| Formula | Symmetry | Case | Theory | Remark | Result | measured |
|---|---|---|---|---|---|---|
| orthorhombic SrO2 | Cmcm, #63 | - | PBEsol | - | theoretical density 3.864 g/cm^3; nearest-neighbor distance averaged over all atoms 1.825 Å; lattice parameter a 5.145 Å; cell length b 8.202 Å; c lattice constant 4.873 Å; shortest interatomic distance involving Sr 2.485 Å | SrO2 (tetragonal, I4/mmm): density = 4.78 g/cm³ (298 K) |
| MgSiO3 perovskite | - | -0.75% uniaxial strain along [100] | PBEsol | - | lattice parameter a 4.907 Å; cell length b 6.931 Å; c lattice constant 4.796 Å; theoretical density 4.088 g/cm^3; nearest-neighbor distance averaged over all atoms 1.835 Å; distance from silicon to the closest atom in its first coordination shell 1.781 Å | MgSiO3 (Pnma): a = 4.929, b = 6.897, c = 4.775 Å (diffraction, on the paper's own axes); unstrained MgSiO3 (distorted perovskite, Pnma): density = 4.098 g/cm³ |
| trigonal ordered W0.5Mo0.5N | P-3m1, #164 | - | PBEsol | doubtful: the cells may differ in a second way, such as a distortion that only some of them made, so their differences needn't come from the stated change | cell volume per atom 9.9 Å3/atom | - |
| trigonal Al4TeSeS2 | P3m1, #156 | +3% uniaxial strain along [11-20], other dimensions held | PBE+D3(BJ) | - | theoretical E_gap 0.37 eV | - |